DFT results

Task: estimate the DFT (PBEsol) result for a neutral O monovacancy (VO) in Mn$_{2}$OS (space group R-3m) (periodic cell with 28 atoms) (remark: not the ground state).
Answer: electronic DOS in a window of about ±0.4 eV centered on the Fermi energy 0.608 states/eV per atom, spin polarization ratio near the Fermi energy -8.87 %, total magnetization of the cell 55.06 μ_B and largest single-site spin moment (m$_{max}$) 3.848 μ_B

Q: What does DFT (r2SCAN) give for WC-type TaC (space group P-6m2)?
A: The V/N is 11.5 A^3/atom.
When TaC (Fm-3m) is measured, the volume is 11.04 Å³/atom (diffraction).

Q: What does DFT-LDA give for the (11-20) surface of Hf2Zr2CN3 (space group P-3m1) (7.9 Å film) (remark: doubtful: it includes the strain energy of another functional's geometry)?
A: The γ$_{surf}$ is 3.36 J/m2.

Task: estimate the DFT (PBE) result for Al substituting for Cd in CdSnSbBi (space group R3m) (14.3% Al).
Answer: electronic DOS in a window of about ±0.4 eV centered on the Fermi energy 0.171 states/eV per atom

Q: What does BLYP give for a two-dimensional (2D) nanosheet of WSSe (remark: doubtful)?
A: The electron affinity is 4.16 eV.

Task: estimate the DFT-LDA result for a neutral Cl monovacancy (VCl) in Na$_{3}$ClI$_{2}$ (space group P-3m1) (periodic cell with 24 atoms) (remark: doubtful: the moment doesn't fit the electron count, so bands are partly filled on this k-mesh).
Answer: total magnetization of the cell 0.559 μ_B and largest single-site spin moment (m$_{max}$) 0.073 μ_B

Q: What does DFT (PBE) give for cobalt magnesium zinc oxide (CoMgZn$_{3}$O$_{5}$) (space group Imm2) (remark: doubtful)?
A: The electronic DOS in a window of about ±0.4 eV centered on the Fermi energy is 0.311 states/eV per atom and the spin polarization ratio near the Fermi energy is -83.82 %.

Q: What does DFT (PBEsol) give for a two-dimensional (2D) nanosheet of indium gallium sulfide (InGaS$_{2}$) (space group P6$_{3}$mc) (number of layers: 2)?
A: The calculated E$_{g}$ is 1.38 eV.